Computed values

Task: estimate the HSE06 result for Na2BeGeO4 (space group Pc).
Answer: calculated least direct gap 5.85 eV

Q: What does HSE06 give for SnCs₂As₂ (space group Ibam)?
A: The calculated least direct gap is 2.01 eV.

Task: estimate the HSE06 result for BeB₂O₄ (space group Iba2).
Answer: calculated least direct gap 8.70 eV

Q: What does HSE06 give for ZnIO₄H (space group Cc)?
A: The calculated least direct gap is 5.24 eV.

Task: estimate the HSE06 result for ZrNI (space group P2₁/m).
Answer: calculated least direct gap 2.70 eV

Q: What does HSE06 give for Cd₃Te₂Cl₂ (space group I2₁3)?
A: The calculated least direct gap is 2.58 eV.

Task: estimate the HSE06 result for Li₅HF₆ (space group P1).
Answer: calculated least direct gap 10.40 eV, density 2.45 g/cm³ and energy above competing phases 54 meV/atom

Q: What does HSE06+D3 give for MgNiO2 (space group P4/mmm)?
A: The calculated least direct gap is 5.08 eV and the density is 5.38 g/cm³.

Q: What does HSE06 give for Hf₂LaRbO₆ (space group Pmc2₁)?
A: The calculated least direct gap is 5.41 eV.

Q: What does HSE06 give for K6MgSi8 (space group Pnnm)?
A: The calculated least direct gap is 2.01 eV.

Task: estimate the HSE06 result for Cu₃TlS₂ (space group C2/m).
Answer: calculated least direct gap 1.32 eV

Task: estimate the r2SCAN+rVV10 result for NaLiB3O (space group I4/mmm).
Answer: calculated least direct gap 1.81 eV

Q: What does HSE06 give for Cs2PtAs2 (space group Cmcm)?
A: The calculated least direct gap is 1.78 eV.

Q: What does HSE06 give for BaSiN₂ (space group I222)?
A: The calculated least direct gap is 2.94 eV and the density is 4.27 g/cm³.
In experiments on BaSiN2 (Cmce), the band gap is 4.1 eV (powder, diffuse reflectance).

Task: estimate the PBE result for LiMnF4 (space group P21/c).
Answer: calculated least direct gap 1.56 eV

Q: What does HSE06 give for Au₃Br₂ (space group Cmcm)?
A: The calculated least direct gap is 2.45 eV.